First-principles data

formula; symmetry; case; lab value; method; result
tetragonal RuNiGa2 intermetallic; No. 123; -; -; PET-OMat-S (machine-learned potential); formation energy from the elements -0.34 eV/atom
MoSi7C8; R3m; at 2 GPa; -; DFT (PBE); atomic volume 10.7 Å^3/atom
tetragonal SiSH2; No. 123; -; -; DFT (PBE); calculated VBM–CBM gap 0.00 eV
monoclinic magnesium titanium iron oxide Mg2TiFe3O8; No. 15; -; -; PBE+U; atomic volume 11.2 Å^3/atom
tetragonal Na2CaOF2; No. 123; under biaxial strain of +1% in the (001) plane; -; HSE06@PBE; calculated VBM–CBM gap 3.76 eV
theta-Al2O3; No. 12; -; -; BLYP+D3(BJ); hole effective mass mh* harmonically averaged over directions 3.663 m_e
tetragonal scandium lead tin oxide Sc2PbSnO6; No. 123; -; -; DFT (PBE); N(E) within ~0.2 eV of EF 0.746 states/eV per atom
LiPt7; Fm-3m; -; volume 14.41 Å³/atom (diffraction); DFT (PBEsol); atomic volume 14.5 Å^3/atom